Simulation summary

With r²SCAN, we obtain for Lu6Ge4O17 (P2/c) a bulk modulus B0 of 123 GPa.

With r²SCAN, we obtain for Co7Zn (P-6m2) a bulk modulus B0 of 209 GPa.

With r²SCAN, we obtain for KLiBeF4 (P63) a bulk modulus B0 of 38 GPa.

Calculations on CsCl-type CoBe with r²SCAN yield a bulk modulus B0 of 208 GPa.

Calculations on chromium orthoniobate (I41md) with r2SCAN+U yield a bulk modulus B0 of 223 GPa. Experiment gives CrNbO4 (alloy, P42/mnm) a bulk modulus of 180 GPa.

With r2SCAN+rVV10, we obtain for dimorphite (tetraarsenic trisulfide) a bulk modulus B0 of 12 GPa. In the lab, it shows a bulk modulus of 17 GPa (dimorphite, static compression).

With r²SCAN, we obtain for barium zinc oxysulfide (Cmcm) a bulk modulus B0 of 67 GPa.

Calculations on rock-salt potassium iodide with r²SCAN yield a bulk modulus B0 of 12 GPa. In experiments on it, the bulk modulus is 11.76 GPa (adiabatic).